Computed values

Compound & Symmetry & System & measured & Method & Remark & Result \\
\hline
SSe2TeZn4 & Amm2, #38 & - & - & DFT-LDA & - & directionally averaged hole effective mass (harmonic mean) 0.208 m_0; polycrystalline shear modulus in the Voigt-Reuss-Hill approximation 30.19 GPa; VRH Young's modulus 79.00 GPa; VRH Poisson's ratio 0.308; polycrystalline longitudinal elastic wave velocity vl 4.489 km/s \\
AlNa5S2Se2 & P21, #4 & - & - & HSE06@PBE & - & theoretical band gap 3.4 eV \\
4H-carborundum & - & - & a = 3.073, c = 10.05 Å (4H), density = 3.21 g/cm³ (4-layer polytype, ceramic, sintered, mixed 4H/6H, powder with 0.6 wt% O) & GGA-PBEsol & - & a 3.080 angstrom; lattice parameter c 10.08 angstrom; ρ_calc 3.216 g/cc; average nearest-neighbour interatomic distance 1.886 angstrom; shortest Si–X distance (X in the first shell) 1.884 angstrom; maximum distance from Si to its first-shell neighbors 1.896 angstrom \\
N3NbTaTi & Pmm2, #25 & +2% uniaxial strain along [001] & - & GGA-PBEsol & - & electronic DOS in a window of about ±0.4 eV centered on the Fermi energy 0.431 states/eV per atom; E(ε) − E(0) 5.768 meV per atom; uniaxial tensile stress (negative in compression) 9.358 GPa \\
ordered Si2.5Ge0.5C2 & P3m1, #156 & - & - & r²SCAN & - & cell volume per atom 13 Å^3/atom \\
O8SiZr3 & P2/m, #10 & - & - & HSE06@PBE & - & theoretical band gap 4.7 eV \\
Hf2CrN3 & C2/m & Immm order & - & r²SCAN & doubtful: it includes the strain energy of another functional's geometry & energy relative to the C2/c ordering -20.39 meV per atom \\
BaO6SrZr2 & Amm2, #38 & +1.2% uniaxial strain along [001] & - & SevenNet-0 (machine-learned potential) & - & E(ε) − E(0) 1.195 meV per atom; uniaxial tensile stress (negative in compression) 2.091 GPa \\
aluminium nitride & - & - & volume = 10.43 Å³/atom (diffraction) & PBEsol+D3(BJ) & - & cell volume per atom 10 Å^3/atom \\
cadmium monosulfide & P63mc, #186 & on the lattice of CdSe & unstrained CdS (hexagonal, P63mc): band gap = 2.53 eV & revTPSS & - & theoretical lowest direct band-gap energy E_dir 1.029 eV \\
B2Nb2Ta & P4/mbm, #127 & +1.5% biaxial strain in the (001) plane & - & PET-OMAD-S (machine-learned potential) & - & E(ε) − E(0) 7.760 meV per atom; ⟨σ∥⟩ (tension positive) 6.553 GPa \\
hexagonal-diamond germanium & - & - & Ge (Fd-3m): bulk modulus = 77.2 GPa & Tersoff (force field) & - & bulk modulus B0 76 GPa \\
ordered W0.6Mo0.4 & Fmmm, #69 & +1% biaxial strain in the (001) plane & - & PET-OMat-S (machine-learned potential) & - & E(ε) − E(0) 4.668 meV per atom; ⟨σ∥⟩ (tension positive) 4.532 GPa \\
C3Ge2 & R3m, #160 & at 2 GPa & - & GFN1-xTB (tight binding) & - & theoretical band gap 0.0 eV \\
Ba2O6PbZr & P4/mmm, #123 & - & - & SevenNet-0 (machine-learned potential) & - & lowest Γ-point phonon frequency excluding acoustic modes (imaginary reported as negative) 64.13 1/cm \\
WMoO6 & P21 & -2% biaxial strain in the (001) plane & - & HSE06@PBE & - & theoretical lowest direct band-gap energy E_dir 3.160 eV \\